First-principles data

Compound; Space group; Functional; Result; lab value
Ba12FeSi3S20; Pm; r²SCAN+rVV10; K0 46 GPa; -
Ca2Pt3ZnAl4; P-4m2; r2SCAN; "color coordinate L* 88; CIELAB a* (+ red, − green) -2; yellowness (b*) 7; chroma in the CIE L*a*b* colour space 7"; -
Ac4NiGa3O12; I4/mmm; r²SCAN+U; "average Bader charge of Ni 1.46 e; average Bader charge of Ga 2.00 e; average Bader charge of Ac 2.29 e; average Bader charge of O -1.38 e"; -
Sc2InAlC; P4/mmm; r2SCAN; "Re(ε) at 633 nm 3.4; imaginary permittivity ε″ at 633 nm 22"; -
SrZnAl3; Cmcm; r2SCAN; absorptive part ε2 of the interband dielectric function averaged from 800 to 2500 nm 24; -
Fr2PdTe2; Immm; r²SCAN+rVV10; "formation energy relative to the convex hull 0.0 meV atom⁻¹; crystal density 6.84 g/cm³; formation energy with SOC -0.922 eV atom⁻¹"; -
Sm3Co2Ge4; C2/m; r2SCAN; "average Bader volume per Sm atom 18.9 Å3; average Bader volume per Co atom 14.8 Å3; average Bader volume per Ge atom 22.7 Å3"; -
Sc10Sb3Te3; P-62m; r2SCAN; K0 77 GPa; -
Sc2IrZn; Fm-3m; r2SCAN; "wavelength of the reflectance dip 530 nm; reflectivity at the dip 32 %"; -
Cr2HfS4; C2/m; r2SCAN; "average Bader volume per Cr atom 10.4 Å3; average Bader volume per Hf atom 12.9 Å3; average Bader volume per S atom 23.8 Å3"; -
RaVSi2O7; I4/mmm; r²SCAN+U; "Vzz(Si) -1.78 ×10²¹ V/m²; asymmetry parameter η of the Si EFG tensor 0.65"; -
NaLaCoWO6; P2_1; HSE06; "computed Eg (direct) 3.61 eV; computed energy gap including spin-orbit interaction 3.55 eV"; -
Ba2Cu2USe6; C2/m; r²SCAN+rVV10; net magnetization 0.0 μ_B/atom; -
CuRe2O8 (copper(II) perrhenate); P-1; r²SCAN+U+rVV10; net magnetization 0.1 μ_B/atom; CuRe2O8 (C2/m): saturation moment per atom = 0.09091 μB (powder, 2 K, VSM M-H curve to 9 T)
CaZrFe2Si2C; Cm; r2SCAN; "number of electrons in occupied 4d states per Zr atom 3.0; EF-referenced center of mass of the occupied Zr 4d partial DOS -2.65 eV; number of electrons in occupied 3d states per Fe atom 6.9; EF-referenced center of mass of the occupied Fe 3d partial DOS -2.40 eV; number of electrons in occupied 3p states per Si atom 3.2; EF-referenced center of mass of the occupied Si 3p partial DOS -3.28 eV"; -
TiCo4Au; F-43m; r2SCAN; computed energy gap including spin-orbit interaction 0.00 eV; -
Cs5TlPb8; R-3m; r2SCAN; enthalpy of formation -0.3 eV atom⁻¹; -
Nd3Sb5O12; I-43m; r2SCAN; "number of electrons in occupied 5d states per Nd atom 1.2; centroid of the occupied Nd 5d PDOS (E_VBM = 0) -3.17 eV; number of electrons in occupied 5s states per Sb atom 1.5; centroid of the occupied Sb 5s PDOS (E_VBM = 0) -6.03 eV; number of electrons in occupied 5p states per Sb atom 1.6; centroid of the occupied Sb 5p PDOS (E_VBM = 0) -3.22 eV"; -
AgZnAl4; C2/m; r2SCAN; "elastic constant C44 30.4 GPa; elastic constant C55 38.7 GPa; elastic constant C66 50.1 GPa; elastic constant C15 -12.9 GPa; elastic constant C25 -2.7 GPa; elastic constant C35 14.2 GPa"; -
Fe2Co3Ga; P-3m1; r2SCAN; "dNN(Fe–Co) 2.42 Å; dNN(Co–Ga) 2.46 Å"; -
MnScInSe3; P2_1/m; r²SCAN+rVV10; separation of the two highest valence bands in the VBM spin channel 0.27 eV; -
SrLaScO4; Cmc21; r2SCAN; energy separation between the two highest valence bands 0.04 eV; -
AuIn2Ga2; P4/mbm; r2SCAN; "magnitude of the Ga quadrupole coupling constant 30.3 MHz; highest NQR transition frequency for Ga 15.3 MHz"; -
Mo3Al8; C2/m; r2SCAN; "B/G ratio 1.32; longitudinal sound velocity vL 7.78 km/s; transverse acoustic velocity 4.77 km/s; average acoustic velocity 5.27 km/s; Debye temperature TD 637 K; κL,min 1.6 W/m·K"; -
ScAgGe2; P4/mmm; r2SCAN; "Sc 3d projected DOS at the Fermi level (states/eV per Sc atom) 0.64; Ag 4d projected DOS at the Fermi level (states/eV per Ag atom) 0.079; Ge 4s projected DOS at the Fermi level (states/eV per Ge atom) 0.057; Ge 4p projected DOS at the Fermi level (states/eV per Ge atom) 0.37"; -
TiNiAuZn; F-43m; r2SCAN; "average Bader volume per Ti atom 9.7 Å3; average Bader volume per Ni atom 14.5 Å3; average Bader volume per Au atom 21.0 Å3; average Bader volume per Zn atom 12.1 Å3"; -
EuSn2P2; R-3m; r²SCAN+rVV10; "number of electrons in occupied 5d states per Eu atom 1.6; number of electrons in occupied 4f states per Eu atom 6.9; EF-referenced center of mass of the occupied Eu 4f partial DOS -0.47 eV; number of electrons in occupied 5s states per Sn atom 1.6; EF-referenced center of mass of the occupied Sn 5s partial DOS -7.17 eV; number of electrons in occupied 5p states per Sn atom 2.1"; -
K5AsS4Br2; Amm2; r²SCAN+rVV10; "hole eff. mass (b direction) 1.5 mₑ; hole mass parallel to the c-axis 2.3 mₑ"; -
LiPrSn; P6_3mc; r2SCAN; absorptive part ε2 of the interband dielectric function averaged from 800 to 2500 nm 18; -
TeSO4; Ima2; r²SCAN shifted to the HSE06 gap; "direct-transition absorption onset at α = 1 × 10⁴ cm⁻¹ 4.63 eV; computed absorption edge offset above Eg 0.27 eV; direct-transition absorption onset at α = 10 × 10⁴ cm⁻¹ 4.65 eV; α_direct at λ = 589 nm 0.00 per μm; ideal solar cell efficiency η (thickness L = 0.5 μm, direct absorption) 0.0 %"; -
C10H10Cl2CuN2; P21/c; r²SCAN+rVV10 shifted to the HSE06 gap; "refractive index in the long-wavelength limit 1.76; high-frequency dielectric constant ε∞ 3.09; real part of the complex refractive index at 589 nm 1.79; long-wavelength refractive-index anisotropy 0.227; Δn at 589 nm 0.241; Abbe's number 30"; -
Ag2PbAuCl6; P-1; HSE06; "computed Eg (direct) 1.57 eV; computed energy gap including spin-orbit interaction 1.51 eV"; -